DFT results

Within DFT-PBEsol, Sr2K2AsP (space group P-4m2, No. 115) is found to have a V/N of 33.9 Å³ per atom.

calcium nitride chloride (space group R-3m, No. 166) was studied in DFT-HSE06 (remark: doubtful: it includes the strain energy of another functional's geometry), where its formation enthalpy equals -1.62 eV per atom.

Within DFT-r2SCAN, Cd2LaMg (space group Fm-3m, No. 225) is found to have a formation enthalpy of -0.37 eV per atom.

PtNi3Ge2 (space group P4mm) was studied in DFT-r2SCAN, where its V/N equals 12.9 Å³ per atom.

ordered Mg0.6Zn0.4O (space group R-3m, No. 166) was studied in DFT-r2SCAN, where its V/N equals 9.5 Å³ per atom.

Within MS-PBEl, Mg3Sc3Au2 (space group P-62m) is found to have a formation enthalpy of -0.52 eV per atom.

Ru6Ti2B (space group Fm-3m, No. 225) was studied in SCAN+rVV10, where its V/N equals 13.2 Å³ per atom.

Within DFT-r2SCAN, SnAu2Cu3 (space group C2/m, No. 12) (remark: doubtful: the cells may differ in a second way, such as a distortion that only some of them made, so their differences needn't come from the stated change) is found to have a highest Gamma-point phonon wavenumber of the calculated cell of 188.7 cm^-1.

magnesium tantalate (space group Amm2, No. 38) was studied in DFT-PBEsol, where its bulk modulus equals 59 GPa. In experiments on MgTa2O6 (P42/mnm), the bulk modulus is 205.8 GPa (powder, high-pressure synchrotron X-ray diffraction).

Within DFT (LDA), GaPdTiLi (space group F-43m, No. 216) is found to have a V/N of 13.5 Å³ per atom.

MoMgSe4 (space group C2/c, No. 15) was studied in vdW-DF-cx, where its formation enthalpy equals -0.50 eV per atom.

Within WC, AlZnY4 (space group P4/mmm, No. 123) is found to have a density of electronic states g(E) within roughly 0.2 eV on either side of the Fermi level of 1.141 states/eV per atom.

Within DFT-r2SCAN, HgGeF6 (space group R-3, No. 148) is found to have a conduction-band effective mass of 0.55 m_e.

Within DFT (LDA), MgPt3O8 (space group R-3m) (remark: doubtful: it includes the strain energy of another functional's geometry) is found to have a formation enthalpy of -1.06 eV per atom.

GaY3 (space group Pm-3m, No. 221) was studied in DFT-PBEsol, where its V/N equals 25.3 Å³ per atom.

Pt2SnSe6 (space group P-3m1, No. 164) (+1.5% biaxial strain in the (0001) plane, other dimensions held) was studied in r2SCAN+D3(BJ), where its mean nearest-neighbour distance equals 2.593 angstrom, its smallest first-neighbour distance of selenium equals 2.531 angstrom and its largest Se–ligand distance in the first coordination shell equals 2.712 angstrom.